Simulation summary

- CuAu-I Ga₀.₅Al₀.₅As, +1.6% uniaxial strain along [001]: HSE06@PBE calculated smallest valence-to-conduction band gap at the same k-point 1.788 eV
- antifluorite Li2Se (space group Fm-3m): GGA-PBE mean atomic volume 18.2 Å3/atom [experimental value: volume 18.05 Å³/atom (diffraction)]
- zinc-blende GaSb, +1% uniaxial strain along [001]: r2SCAN+rVV10 mean atomic volume 28.6 Å3/atom
- WMoC (space group I-4m2): GGA-PBEsol mean atomic volume 12.1 Å3/atom
- Mg1 O4 Rh2 (space group Fd3̄m, No. 227), on the lattice of MgAl2O4: GGA-PBEsol (remark: doubtful) hole effective mass mh* harmonically averaged over directions 3.696 m_0
- shandite Ni₃Sn₂S₂: r²SCAN ΔEf -0.40 eV atom⁻¹
- Al1 B1 P2 (space group P4̄m2, No. 115), -1.5% biaxial strain in the (110) plane: DFT-LDA energy relative to the unstrained structure 4.897 meV/atom, average of the two in-plane principal stresses (tension taken as positive) -3.465 GPa
- Ge1 Li1 Zn1 (space group P6₃mc, No. 186): r²SCAN (remark: without LO-TO splitting) top zone-centre optical mode 295 1/cm
- Cs3KF4 (space group Pm-3m): GGA-PBEsol (remark: doubtful: the cell and its end members may not have kept one structure) mixing enthalpy with respect to Fm3̄m CsF and Fm3̄m KF 32.65 meV/atom
- SnS (space group P42/mmc), on the lattice of PtS: GGA-PBEsol D(E) averaged from about 0.2 eV below to about 0.2 eV above EF 0.517 states/eV per atom
- zinc-blende ZnS (space group F4̄3m, No. 216), at 6 GPa: AM05 calculated smallest valence-to-conduction band gap at the same k-point 2.456 eV [experimental value: ZnS (zincblende, F-43m) at ambient pressure: band gap 3.8 eV (direct)]
- La2 O2 Te1 (space group I4/mmm, No. 139), +4.5% biaxial strain in the (001) plane: GGA-PBEsol hole effective mass mh* harmonically averaged over directions 0.538 m_0, energy relative to the unstrained structure 39.92 meV/atom, average of the two in-plane principal stresses (tension taken as positive) 6.260 GPa